Q: What does DFT-PBE give for a neutral Si vacancy in Si2GeO6 (C2) (36-atom cell, from the pure elements)?
A: The formation energy E_f is 14.03 eV.

Q: What does DFT-PBE give for orthorhombic NiGe (Pnma) (remark: doubtful: it includes the strain energy of another functional's geometry)?
A: The heat of formation is -0.22 eV/atom.

Task: estimate the GFN1-xTB (tight binding) result for GeCSi10 (Cm, monoclinic).
Answer: highest zone-center phonon frequency of the computed cell 504.4 cm⁻¹ and ΔE_mix vs. P-1 GeSi5 and P-1 CSi5 14.16 meV atom⁻¹

Q: What does AM05 give for cadmium at the aluminum position (Cd_Al) in In2GaAlN4 (Pm, monoclinic) (1/4 substitution) (remark: doubtful)?
A: The net μ_spin per cell is 0.000 μ_B and the largest local magnetic moment (spin contribution) is 0.000 μ_B.

Experimentally, NiSi (Pnma) has a work function of 4.82 eV.
Q: What does DFT-r2SCAN give for the (001) surface plane of orthorhombic nickel monosilicide (Pnma, orthorhombic) (5.5 Å slab)?
A: The electron work function is 4.31 eV.

Q: What does DFT (LDA) give for InGa3Se4 (Cm, monoclinic) (remark: doubtful: it includes the strain energy of another functional's geometry)?
A: The heat of formation is -0.52 eV/atom.

Task: estimate the DFT-r2SCAN result for rock salt titanium carbide (Fm-3m, cubic).
Answer: average DOS within approximately ±0.2 eV of the Fermi level 0.127 states/eV per atom

Task: estimate the DFT (LDA) result for the (010) surface plane of TiNiS2 (Imm2, orthorhombic) (11.2 Å slab) (remark: doubtful: it includes the strain energy of another functional's geometry).
Answer: surface energy per unit area 1.32 J m⁻²

When undoped KO3Cl (P21/m) is measured, the band gap is 8.0 eV (reflection and photoemission yield spectra).
Task: estimate the PBEsol+D3 result for the neutral oxygen vacancy (V_O) (2-fold site) in monoclinic KO3Cl (periodic cell with 40 atoms).
Answer: calculated largest eigenvalue gap in the neighborhood of the Fermi level 3.424 eV and calculated E_gap (HOMO-LUMO) 3.424 eV

Task: estimate the DFT-PBE result for the (10-11) surface plane of potassium phosphide (P63/mmc, hexagonal) (8.9 Å slab).
Answer: ⟨d_NN⟩ 3.332 Å, slab thickness d between the centres of the outermost atoms 9.376 Å and smallest interatomic separation 3.227 Å

In the lab, AlN (F-43m) shows a smallest direct gap of 5.93 eV (film, spectroscopic ellipsometry).
Q: What does DFT-PBE give for the (110) surface of AlN (F-43m) (9.3 Å film)?
A: The calculated smallest valence-to-conduction band gap at the same k-point is 2.836 eV.

When bulk GaP (F-43m) is measured, the smallest direct gap is 2.78 eV (E0 end point of the alloy series).
Task: estimate the HSE06@PBE result for the (110) surface plane of gallium phosphide (15.6 Å slab).
Answer: calculated smallest valence-to-conduction band gap at the same k-point 2.465 eV

Task: estimate the r2SCAN+D3(BJ) result for a sheet of 2H-PbI2 (P-3m1) (1 layer).
Answer: IP 6.65 eV

Q: What does PBEsol+D3(BJ) give for a neutral Se-on-S antisite in InGaSSe (P-6m2) (32-atom cell)?
A: The calculated largest eigenvalue gap in the neighborhood of the Fermi level is 0.566 eV and the calculated E_gap (HOMO-LUMO) is 0.566 eV.

Task: estimate the DFT-PBEsol result for the (11-20) surface plane of ZrTiN2 (P-6m2, hexagonal) (9.1 Å slab).
Answer: electron work function 3.66 eV

Experiment gives the (10-10) surface of ZnO (P63mc) an ionisation energy of 7.82 eV ((10-10) face).
Q: What does HSE06@PBE give for the (10-10) surface plane of zinc oxide (11.2 Å slab)?
A: The IP is 7.34 eV.

Q: What does DFT-PBEsol give for the (11-20) surface plane of Ti2Co2NiSi4 (P3m1, trigonal) (5.6 Å slab)?
A: The average DOS within approximately ±0.2 eV of the Fermi level is 0.690 states/eV per atom.

Q: What does DFT-PBEsol give for Ti2SnO6 (C222, orthorhombic) (remark: doubtful)?
A: The hole eff. mass (directional harmonic avg.) is 2.763 m_e.

Task: estimate the DFT-PBEsol result for chlorine at the tellurium position (Cl_Te) (next to 3 Ge and 3 Sb) in a sheet of GeSb2SeTe3 (1/12 substitution).
Answer: lattice parameter along the a axis 4.133 Å, height difference Δz between the highest and lowest atoms 10.65 Å, mean distance between the dopant and its 6 nearest neighbours 3.089 Å and per-atom area change ΔA/A_0 -0.312 %

Q: What does DFT-PBEsol give for the (110) surface of InTe (C2/m) (16.6 Å film)?
A: The IP is 5.15 eV.

Q: What does DFT-PBEsol give for boron at the silicon position (B_Si) (site 3 of 3) in Ge5Si3 (P3m1, trigonal) (1/12 substitution) (remark: doubtful: it includes the strain energy of another functional's geometry)?
A: The substitutional energy is 0.91 eV.

Task: estimate the MS2 result for HfTiSi2O8 (I-4m2, tetragonal).
Answer: calculated largest eigenvalue gap in the neighborhood of the Fermi level 2.887 eV and calculated E_gap (HOMO-LUMO) 2.887 eV

Task: estimate the WC result for the (100) surface plane of LaAl4 (I4/mmm, tetragonal) (4.3 Å slab).
Answer: electron work function 3.76 eV

Task: estimate the DFT-PBEsol result for a neutral N vacancy (site 1 of 8) in GeSi2N4 (Pm) (28-atom cell) (remark: doubtful: the moment doesn't fit the electron count, so bands are partly filled on this k-mesh).
Answer: net μ_spin per cell 0.874 μ_B and largest local magnetic moment (spin contribution) 0.178 μ_B

Q: What does DFT-PBE give for the (111) surface of Pt3Al (Pm-3m) (4.5 Å film) (remark: doubtful: it includes the strain energy of another functional's geometry)?
A: The surface energy per unit area is 1.76 J m⁻².

Task: estimate the DFT-PBEsol result for vacancy-ordered double perovskite Rb2TeBr6 (Fm-3m).
Answer: cell volume per atom 34.4 A^3/atom

Q: What does DFT-PBE give for the (110) surface plane of ZrPtSi (F-43m, cubic) (10.8 Å slab)?
A: The conduction band minimum below the vacuum level is 3.72 eV.

Q: What does vdW-DF2 give for NaCl-type hafnium carbide?
A: The average DOS within approximately ±0.2 eV of the Fermi level is 0.136 states/eV per atom.

Task: estimate the DFT (LDA) result for the (100) surface plane of MnPBr (Pca21, orthorhombic) (5.8 Å slab) (remark: not the ground state; doubtful).
Answer: average DOS within approximately ±0.2 eV of the Fermi level 0.578 states/eV per atom and spin polarization ratio near the Fermi energy -33.01 %

Task: estimate the DFT-PBEsol result for the (11-20) surface plane of K4SeTe (R-3m, rhombohedral) (11.1 Å slab).
Answer: IP 3.77 eV

Q: What does DFT-r2SCAN give for lead at the aluminum position (Pb_Al) (site 1 of 3) in MoAl5 (P6322, hexagonal) (1/30 substitution)?
A: The substitutional energy is 2.46 eV.

Q: What does DFT-PBEsol give for a neutral Si vacancy in WGeSi (C2/m) (36-atom cell, from the pure elements)?
A: The formation energy E_f is 2.46 eV.